DFT results

Calculations on NbLaSr2O6 (P4/mmm) with SevenNet-l3i5 (machine-learned potential) yield a mean atomic volume of 16.4 A^3/atom.
With PET-OMAD-S (machine-learned potential), we obtain for TiSiC2 (R3m) a mean atomic volume of 12.2 A^3/atom.
In the lab, PbS (Fm-3m) shows a volume of 26.15 Å³/atom (diffraction). With rev-vdW-DF2, we obtain for lead sulfide (P63/mmc) (wurtzite starting geometry) a mean atomic volume of 32.3 A^3/atom.
With DFT-r2SCAN, we obtain for Mg2CdZnO4 (Cm) a mean atomic volume of 12.9 A^3/atom.
Calculations on NbBiSr2O6 (I4/m) with DFT-PBEsol yield a mean atomic volume of 14.6 A^3/atom.
With DFT-PBE, we obtain for Nb4TaZrN6 (P3m1) a mean atomic volume of 11.1 A^3/atom.
With DFT-PBEsol, we obtain for Au8S (F-43m) a mean atomic volume of 19.0 A^3/atom.
In the lab, V2O5 (Pmmn) shows a volume of 12.80 Å³/atom (292 K, diffraction). With DFT-PBE, we obtain for V2O5 (Cmmm) a mean atomic volume of 11.7 A^3/atom.
As measured, KI (Fm-3m) at ambient pressure has a volume of 43.78 Å³/atom (diffraction). With PBE+D3, we obtain for potassium iodide (P63/mmc) (1 GPa) a mean atomic volume of 41.9 A^3/atom.
With DFT-PBEsol, we obtain for PbGe4S5 (I4/mmm) a mean atomic volume of 20.8 A^3/atom.
Calculations on Al2SrSi2 (P-3m1) with DFT-PBE yield a mean atomic volume of 22.8 A^3/atom.
Calculations on PtRuPd2Ge4 (Pm) with optB88-vdW yield a mean atomic volume of 16.5 A^3/atom.
With Tersoff (force field), we obtain for SiGe3 (P-6m2) (-1% [1-100] uniaxial strain) a mean atomic volume of 21.8 A^3/atom.
In the lab, Ni2ThH2 (P6/mmm) shows a volume of 10.25 Å³/atom (diffraction). Calculations on Ni2ThH2 (P6/mmm) with DFT-PBEsol yield a mean atomic volume of 11.0 A^3/atom.
Calculations on SiCO4 (C2221) (-1.2% [001] uniaxial strain) with DFT-PBEsol yield a mean atomic volume of 10.1 A^3/atom.
In experiments on InLa3N (Pm-3m), the volume is 26.96 Å³/atom (diffraction). Calculations on inverse perovskite InLa3N with DFT-PBE yield a mean atomic volume of 27.1 A^3/atom.
When unstrained Cu (Fm-3m) is measured, the volume is 11.49 Å³/atom (180 K, diffraction). Calculations on hcp Cu (P63/mmc) (-1% biaxial strain in the (0001) plane) with DFT (LDA) yield a mean atomic volume of 10.8 A^3/atom.
Calculations on HgCdSeTe (Pmm2) (-2% (001) biaxial strain) with r²SCAN+rVV10 yield a mean atomic volume of 31.5 A^3/atom.
Calculations on AlGaInSb3 (P3m1) (+1.5% [1-100] uniaxial strain) with DFT-r2SCAN yield a mean atomic volume of 31.4 A^3/atom.
With DFT (LDA), we obtain for VGaAg2Te4 (I-4) a mean atomic volume of 28.7 A^3/atom.
With DFT-PBEsol, we obtain for Pd3Pt3La2 (P-4m2) a mean atomic volume of 18.3 A^3/atom.
With PET-OMAD-S+D3(BJ) (machine-learned potential), we obtain for SnGaAlCd3O8 (Cm) (-2% (010) biaxial strain) a mean atomic volume of 12.1 A^3/atom.
Calculations on SnGeSi2O8 (Cmmm) (10 GPa) with DFT-PBEsol yield a mean atomic volume of 8.9 A^3/atom.
Calculations on Sn7C4Ge3 (R3m) (3 GPa) with DFT-PBEsol yield a mean atomic volume of 19.7 A^3/atom.